Computed values

When Na<sub>3</sub>AgSe<sub>2</sub> in #72 (elements: metals) is calculated with DFT (r2SCAN), the energy cost of the most favourable interchange of two atoms of different species is -0.10 eV.
We ran DFT (r2SCAN) on Zr<sub>7</sub>TaPd<sub>16</sub>Ga<sub>8</sub> in #225 and found that its net spin moment is 0.00 Bohr magnetons per atom.
When Sc3Ni3Al in Cmcm is calculated with DFT (r2SCAN), the equilibrium crystal shape (ECS) elongation is 1.04, the particle flatness (Wulff model) is 1.04, the percentage area of the main crystallographic form in the equilibrium habit is 26 %, the mean surface energy of the equilibrium morphology is 1.621 J/m², the formation energy of a 5 nm nanoparticle is -0.322 eV/atom and the equilibrium morphology sphericity is 0.96.
We ran DFT (PBEsol) on Y<sub>5</sub>UN<sub>6</sub> in #12 and found that its formation enthalpy is -1.81 eV/atom.
When the BiInSe<sub>3</sub> (0001) surface in #160 is calculated with HSE06, as a correction to r²SCAN (remark: from the mean of two unlike faces), the HSE06 ionization potential is 6.17 eV and the HSE06 electron affinity is 4.82 eV.
When Sc<sub>3</sub>Te<sub>2</sub>Se<sub>2</sub> in #12 is calculated with DFT (r2SCAN), the D<sub>calc</sub> is 5.05 g/cc, the energy above the convex hull of competing phases is 44 meV atom⁻¹, the cohesive energy (E<sub>coh</sub>) is 4.76 eV/atom and the electronic DOS g(E<sub>F</sub>) is 0.43 per eV per atom.
We ran r²SCAN+rVV10 on CsCd4As3 in P4/mmm and found that its net spin moment is 0.00 Bohr magnetons per atom.
We ran DFT (r2SCAN) on a dilute S impurity in Nb<sub>2</sub>B<sub>3</sub> in #63 and found that its enthalpy of solution of S is 2.64 eV, its solution enthalpy ΔH<sub>sol</sub> of S at the solid solubility limit is 3.99 eV and its V(cell with one S solute) − V(pristine cell) is 1.6 Å^3.
We ran DFT (r2SCAN) on Sc3MgIn in Cmcm and found that its D<sub>calc</sub> is 3.95 g/cc, its energy above the convex hull of competing phases is 19 meV atom⁻¹, its cohesive energy (E<sub>coh</sub>) is 3.53 eV/atom and its electronic DOS g(E<sub>F</sub>) is 0.66 per eV per atom.
We ran DFT (r2SCAN) on YFeCo3B in P6/mmm and found that its energy cost of the most favourable interchange of two atoms of different species is 0.34 eV.
We ran hybrid DFT (HSE06) on lithium iron silicate (Li<sub>2</sub>FeSiO<sub>4</sub>) in #31 and found that its maximum local moment m<sub>max</sub> is 3.34 μB, its magnetisation μ<sub>0M</sub> is 0.00 T and its energy change from FM to the most stable non-FM ordering is -5 meV per magnetic atom.
When LaWBO<sub>6</sub> in #4 is calculated with DFT (r2SCAN), the formation enthalpy is -2.91 eV/atom.
When DyZnPO in R-3m is calculated with hybrid DFT (HSE06) (remark: 4f levels left out), the calculated minimum direct band gap is 2.03 eV and the calculated SOC-corrected band gap is 1.94 eV.
When SrGa<sub>2</sub>As<sub>2</sub> in #10 is calculated with hybrid DFT (HSE06), the calculated minimum direct band gap is 0.83 eV, the calculated SOC-corrected band gap is 0.82 eV, the D<sub>calc</sub> is 5.11 g/cc and the energy above the convex hull of competing phases is -19 meV atom⁻¹. Experiment gives it a density of 5.175 g/cm³ (monoclinic, 200 K, X-ray density).
When SmPtP in #187 is calculated with DFT (r2SCAN) (remark: 4f moments left out), the net spin moment is 0.00 Bohr magnetons per atom.
We ran band alignment in G0W0 (on r²SCAN's bands) on the (110) surface of ZnTe in F-43m (against: water) and found that its IP (G0W0) is 6.19 eV, its EA (G0W0) is 3.54 eV, its CBM energy above the H⁺/H₂ redox level at pH 7 (G₀W₀) is 0.48 eV, its O₂/H₂O redox energy at pH 7 relative to the G0W0 quasiparticle VBM is 0.93 eV and its lower of the G0W0 driving forces for HER and OER on the most stable facet at pH 7 is 0.48 eV. Experimentally, it has an ionisation energy of 5.75 eV ((110) face). Experimentally, ZnTe (F-43m) has an electron affinity of 3.5 eV (300 K).
We ran DFT (r2SCAN) on ordered Hf<sub>0.25</sub>Ti<sub>0.75</sub>N in #221 and found that its shear modulus μ is 190 GPa and its Young modulus is 467 GPa.
We ran DFT (r2SCAN) on a neutral N monovacancy in Hf<sub>4</sub>Zr<sub>3</sub>N<sub>8</sub> in #12 and found that its M<sub>tot</sub>(with vacancy) − M<sub>tot</sub>(pristine) is 0.00 μB.
We ran hybrid DFT (HSE06) on rhodochrosite (manganese carbonate) and found that its formation enthalpy is -1.75 eV/atom. As measured, MnCO3 (R-3c) has a formation enthalpy of -894 kJ/mol, or -1.85 eV/atom (trigonal, 298 K).
We ran the study of doping limits (r²SCAN+rVV10, against HSE06's band edges) on Sm<sub>3</sub>TmO<sub>6</sub> in #206 and found that its p-type Fermi level limit above E<sub>v</sub> is 0.50 eV and its n-type doping limit below the CBM is -0.17 eV.
When Zn<sub>3</sub>SeS<sub>2</sub> in #9 is calculated with r²SCAN+rVV10, the shear modulus μ is 33 GPa and the Young modulus is 87 GPa.
We ran DFT (r2SCAN) on Y<sub>3</sub>ZnGa<sub>2</sub> in #63 and found that its net spin moment is 0.15 Bohr magnetons per atom.
We ran DFT (r2SCAN) on Zr<sub>2</sub>CdIn in #65 and found that its equilibrium crystal shape (ECS) elongation is 1.1, its particle flatness (Wulff model) is 1.01, its mean surface energy of the equilibrium morphology is 1.49 J/m², its formation energy of a 5 nm nanoparticle is -0.046 eV/atom and its equilibrium morphology sphericity is 0.94.
When the KBaVO<sub>4</sub> (101) surface in #62 is calculated with DFT (r2SCAN), the surface energy per unit area is 0.51 J/m².